DFT results

formula, symmetry, case, measured, theory, remark, result
(100)-oriented orthorhombic Hg5S2Se2Te surface, "Imm2, #44", 8.7 Å film, -, PBE, -, EA 4.63 eV
rhombohedral dimolybdenum nitride (Mo2N), "R-3m, #166", "(10-11) surface plane, 7.3 Å film", -, LDA, -, electronic DOS in a window of about ±0.2 eV centered on the Fermi energy 0.638 states/eV per atom
rhombohedral ordered Cd0.4Zn0.6S, "R3m, #160", -, -, PET-MAD-S 1.6+D3(BJ) (machine-learned potential), -, mean atomic volume 21.4 Å3/atom
orthorhombic TaW2, "Fmmm, #69", -, -, PBE, -, electronic DOS in a window of about ±0.2 eV centered on the Fermi energy 0.452 states/eV per atom; average band velocity magnitude at E_F 7.451 10⁵ m/s
monoclinic SnGeSeTe, "P2_1/m, #11", "isolated sheet, 1 layer", -, GLLB-SC, -, calculated energy gap 1.33 eV
(100)-oriented tetragonal Mg2CaSn2S5 surface, "I4/mmm, #139", 8.0 Å film, -, PET-MAD-S 1.6 (machine-learned potential), -, surface energy 0.42 J m-2
orthorhombic ordered WS1.5Te0.5, "Pmc2_1, #26", "isolated sheet, 1 layer", -, PBE+D3(BJ), doubtful, VBM depth below vacuum 4.82 eV
trigonal In3GaAl2N6, "P3m1, #156", "neutral In_Al center (site 2 of 2), 36-atom cell", -, PBEsol, -, "avg. 1NN radial relaxation around the defect (+ outward, − inward) 0.204 Å; largest host-atom relaxation distance 0.216 Å"
orthorhombic antimony tritelluride (Sb2Te3), "Pnma, #62", -, "Sb2Te3 (R-3m): volume 31.97 Å³/atom (302 K, diffraction)", PET-OMat-S+D3(BJ) (machine-learned potential), -, mean atomic volume 31.8 Å3/atom
α-quartz SiO2, P3221, "(0001) surface, 5.5 Å film", -, PBEsol, -, extent of the slab's atomic coordinates along the surface normal 4.515 Å
MgGeO3, C2/m, "(100) surface, 18.5 Å film", -, PBE, -, EA 5.05 eV
Pd, -, "(10-10) film, about 9 Å thick, with Rh for the outermost Pd", -, LDA, -, calculated energy gap 0.00 eV
trigonal InGa5P2As4, "P3m1, #156", "neutral V_Ga center (site 2 of 5), 36-atom cell", -, WC, doubtful, total spin moment per cell 0.000 Bohr magnetons; maximum local spin moment 0.000 Bohr magnetons
(100)-oriented monoclinic HfSnS4 surface, "P2_1, #4", 18.6 Å film, -, RPBE, doubtful: it includes the strain energy of another functional's geometry, surface energy 0.22 J m-2
trigonal Hf2TaC3, "P-3m1, #164", "neutral V_Hf center, 24-atom cell", -, PBEsol, -, "avg. 1NN radial relaxation around the defect (+ outward, − inward) 0.066 Å; largest host-atom relaxation distance 0.072 Å"
cubic In6PtGe2O9, "Fm-3m, #225", "neutral V_O center (14-fold site), 36-atom cell", -, PBE, doubtful, total spin moment per cell 0.109 Bohr magnetons; maximum local spin moment 0.004 Bohr magnetons